Calculations on K2TaSbO6 (P4/mmm) with MACE-MPA-0 (machine-learned potential) yield an elastic constant C44 of 94.15 GPa, a Poisson's ratio (Hill average) of 0.216, a longitudinal speed of sound in a polycrystal of 7.066 km/s, a transverse speed of sound in a polycrystal of 4.253 km/s and an elastic Debye temperature of 594.7 K.

With PET-OMat-S (machine-learned potential), we obtain for Cd4S2SeTe (P3m1) an elastic constant C44 of 12.63 GPa, a Poisson's ratio (Hill average) of 0.350, a longitudinal speed of sound in a polycrystal of 3.574 km/s, a transverse speed of sound in a polycrystal of 1.716 km/s and an elastic Debye temperature of 185.9 K.

With PET-OMat-S (machine-learned potential), we obtain for Hf6WGa2 (P-62m) an elastic constant C44 of 69.07 GPa, a Poisson's ratio (Hill average) of 0.350, a longitudinal speed of sound in a polycrystal of 3.608 km/s, a transverse speed of sound in a polycrystal of 1.732 km/s and an elastic Debye temperature of 212.1 K.

Calculations on YInN2 (P4/nmm) with PET-OMAD-S (machine-learned potential) yield an elastic constant C44 of 110.8 GPa, a Poisson's ratio (Hill average) of 0.235, a longitudinal speed of sound in a polycrystal of 6.450 km/s, a transverse speed of sound in a polycrystal of 3.795 km/s and an elastic Debye temperature of 526.1 K.

Calculations on InGa2N3 (P6_3mc) with SevenNet-l3i5 (machine-learned potential) yield an elastic constant C44 of 61.25 GPa, a Poisson's ratio (Hill average) of 0.294, a Vickers hardness (empirical estimate) of 10.84 GPa, a longitudinal speed of sound in a polycrystal of 6.281 km/s, a transverse speed of sound in a polycrystal of 3.393 km/s and an elastic Debye temperature of 477.7 K.

With MACE-MPA-0 (machine-learned potential), we obtain for Be3HgO4 (I-42m) an elastic constant C44 of 84.68 GPa, a Poisson's ratio (Hill average) of 0.304, a longitudinal speed of sound in a polycrystal of 6.100 km/s, a transverse speed of sound in a polycrystal of 3.234 km/s and an elastic Debye temperature of 512.8 K.

With vdW-DF-cx, we obtain for LiMgAuSn (F-43m) an elastic constant C44 of 42.05 GPa and a Poisson's ratio (Hill average) of 0.378.

Calculations on GaPO4 (I-4) with PET-OMAD-S (machine-learned potential) yield an elastic constant C44 of 28.72 GPa, a Poisson's ratio (Hill average) of 0.153, a longitudinal speed of sound in a polycrystal of 4.233 km/s, a transverse speed of sound in a polycrystal of 2.709 km/s and an elastic Debye temperature of 358.5 K.

Calculations on TlIn3N4 (P3m1) with GFN1-xTB (tight binding) yield an elastic constant C44 of 22.07 GPa.

With rigid-ion Morse (force field), we obtain for BaFe2SnO6 (R3) an elastic constant C44 of 53.42 GPa, a Poisson's ratio (Hill average) of 0.300, a longitudinal speed of sound in a polycrystal of 6.147 km/s, a transverse speed of sound in a polycrystal of 3.283 km/s and an elastic Debye temperature of 474.2 K.

With GGA-PBE, we obtain for FeAl2 (I4/mmm) (on the lattice of RuAl2) an elastic constant C44 of 123.1 GPa, a Poisson's ratio (Hill average) of 0.176, a longitudinal speed of sound in a polycrystal of 6.843 km/s, a transverse speed of sound in a polycrystal of 4.291 km/s and an elastic Debye temperature of 582.8 K.

With SevenNet-0 (machine-learned potential), we obtain for Zr10Al3As3 (P-62m) an elastic constant C44 of 24.67 GPa, a Poisson's ratio (Hill average) of 0.384, a longitudinal speed of sound in a polycrystal of 4.758 km/s, a transverse speed of sound in a polycrystal of 2.067 km/s and an elastic Debye temperature of 254.0 K.

Calculations on Au2Ag3Pd3 (P4mm) with EAM (force field) yield an elastic constant C44 of 54.34 GPa.

Calculations on Ti4SiN3 (P6_3/mmc) with PET-OMat-S (machine-learned potential) yield an elastic constant C44 of 155.3 GPa, a Poisson's ratio (Hill average) of 0.258, a longitudinal speed of sound in a polycrystal of 8.896 km/s, a transverse speed of sound in a polycrystal of 5.084 km/s and an elastic Debye temperature of 756.2 K.

With LDA, we obtain for Hg2SSe (R3m) (remark: doubtful) an elastic constant C44 of 12.87 GPa, a Poisson's ratio (Hill average) of 0.388, a longitudinal speed of sound in a polycrystal of 3.184 km/s, a transverse speed of sound in a polycrystal of 1.362 km/s and an elastic Debye temperature of 153.8 K.

Calculations on SnSiC2 (P3m1) (P3m1 order with 38% unlike pairs) with PET-OMAD-S+D3(BJ) (machine-learned potential) yield an elastic constant C44 of 87.38 GPa, a highest zone-centre vibration of the computed cell of 869.4 cm⁻¹ and an energy relative to the P3m1 order with 25% unlike pairs of -3.130 meV/atom.

With PET-OMat-S (machine-learned potential), we obtain for Na2FeCoAs2 (P-4m2) an elastic constant C44 of 24.17 GPa.

As measured, SnSb (rhombohedral, incommensurately modulated superlattice, R-3m) has a Debye temperature of 208 K (calorimetric, specific heat). With r²SCAN, we obtain for rock salt tin antimonide an elastic constant C44 of 20.58 GPa, a Poisson's ratio (Hill average) of 0.274, a longitudinal speed of sound in a polycrystal of 3.770 km/s, a transverse speed of sound in a polycrystal of 2.102 km/s and an elastic Debye temperature of 227.0 K.

Calculations on CuGaSeTe (P3m1) with PET-MAD-S 1.6 (machine-learned potential) yield an elastic constant C44 of 17.57 GPa, a Poisson's ratio (Hill average) of 0.306, a longitudinal speed of sound in a polycrystal of 3.893 km/s, a transverse speed of sound in a polycrystal of 2.058 km/s and an elastic Debye temperature of 235.2 K.

Calculations on T2-Ta5B2Si with PET-OMat-S (machine-learned potential) yield an elastic constant C44 of 192.2 GPa, a Poisson's ratio (Hill average) of 0.212, a longitudinal speed of sound in a polycrystal of 5.828 km/s, a transverse speed of sound in a polycrystal of 3.522 km/s and an elastic Debye temperature of 479.6 K.

In experiments on Ta (Im-3m), the C44 is 82 GPa (bcc, 300 K, adiabatic), the Poisson's ratio is 0.34 (polycrystal, annealed, commercial purity), the longitudinal speed of sound is 4.1 km/s (polycrystal, 293 K), the transverse speed of sound is 2.031 km/s (298 K, quasi-isotropic) and the Debye temperature is 230 K (approximate value). With revPBE, we obtain for tantalum (Im-3m) an elastic constant C44 of 74.39 GPa, a Poisson's ratio (Hill average) of 0.353, a longitudinal speed of sound in a polycrystal of 4.169 km/s, a transverse speed of sound in a polycrystal of 1.986 km/s and an elastic Debye temperature of 251.2 K.

Calculations on Ag2CdGeSe4 (I-42m) with SevenNet-l3i5+D3(BJ) (machine-learned potential) yield an elastic constant C44 of 11.58 GPa, a Poisson's ratio (Hill average) of 0.418, a longitudinal speed of sound in a polycrystal of 3.365 km/s, a transverse speed of sound in a polycrystal of 1.262 km/s and an elastic Debye temperature of 143.5 K.

With GGA-PBE, we obtain for In3PAs2 (P3m1) (remark: doubtful) an elastic constant C44 of 22.91 GPa, a Poisson's ratio (Hill average) of 0.295, a Vickers hardness (empirical estimate) of 3.705 GPa, a longitudinal speed of sound in a polycrystal of 4.071 km/s, a transverse speed of sound in a polycrystal of 2.196 km/s and an elastic Debye temperature of 238.7 K.

Calculations on Hf2VCN2 (P3m1) with PET-OMAD-S (machine-learned potential) yield an elastic constant C44 of 187.2 GPa, a Poisson's ratio (Hill average) of 0.239, a longitudinal speed of sound in a polycrystal of 6.281 km/s, a transverse speed of sound in a polycrystal of 3.678 km/s and an elastic Debye temperature of 552.0 K.

With Stillinger-Weber (force field), we obtain for Cd4SSeTe2 (R3m) an elastic constant C44 of 23.66 GPa, a Poisson's ratio (Hill average) of 0.278, a longitudinal speed of sound in a polycrystal of 3.798 km/s, a transverse speed of sound in a polycrystal of 2.106 km/s and an elastic Debye temperature of 225.0 K.

Calculations on yttrium bismuthide (Fm-3m) (on the lattice of YSb) with GGA-PBE yield an elastic constant C44 of 19.34 GPa, a Poisson's ratio (Hill average) of 0.288, a longitudinal speed of sound in a polycrystal of 3.776 km/s, a transverse speed of sound in a polycrystal of 2.062 km/s and an elastic Debye temperature of 220.2 K.

As measured, ZnSiAs2 (I-42d) has a Debye temperature of 346.6 K (calorimetric, T to 0 K, heat capacity). Calculations on chalcopyrite ZnSiAs2 (I-42d) with PET-OMat-S (machine-learned potential) yield an elastic constant C44 of 58.06 GPa, a Poisson's ratio (Hill average) of 0.228, a longitudinal speed of sound in a polycrystal of 5.266 km/s, a transverse speed of sound in a polycrystal of 3.125 km/s and an elastic Debye temperature of 366.3 K.

Calculations on MgGeN2 (R3m) with PET-MAD-S 1.6 (machine-learned potential) yield an elastic constant C44 of 65.63 GPa, a Poisson's ratio (Hill average) of 0.250, a longitudinal speed of sound in a polycrystal of 7.527 km/s, a transverse speed of sound in a polycrystal of 4.347 km/s and an elastic Debye temperature of 628.7 K.

Calculations on TiMoN2 (P-3m1) with PET-MAD-S 1.6 (machine-learned potential) yield an elastic constant C44 of 233.2 GPa, a Poisson's ratio (Hill average) of 0.235, a longitudinal speed of sound in a polycrystal of 8.518 km/s, a transverse speed of sound in a polycrystal of 5.011 km/s and an elastic Debye temperature of 770.2 K.

With PET-OMat-S (machine-learned potential), we obtain for Fe3Co2Pt (P4/mmm) an elastic constant C44 of 106.2 GPa.

Calculations on Mg2GeSiO6 (R3) with MACE-MPA-0+D3(BJ) (machine-learned potential) yield an elastic constant C44 of 94.74 GPa, a Poisson's ratio (Hill average) of 0.248, a longitudinal speed of sound in a polycrystal of 8.781 km/s, a transverse speed of sound in a polycrystal of 5.085 km/s and an elastic Debye temperature of 798.0 K.

With GGA-PBEsol, we obtain for Th2Cu (I4/mcm) an elastic constant C44 of 38.34 GPa, a Poisson's ratio (Hill average) of 0.320, a longitudinal speed of sound in a polycrystal of 3.260 km/s, a transverse speed of sound in a polycrystal of 1.677 km/s and an elastic Debye temperature of 192.8 K.